Simulation summary

| crystal | space group | functional | average volume per atom [Å³/atom] | experiment |
|---|---|---|---|---|
| simple cubic Bi | Pm-3m | r2SCAN | 34.5 | Bi (R-3m): volume 35.07 Å³/atom (78 K, diffraction) |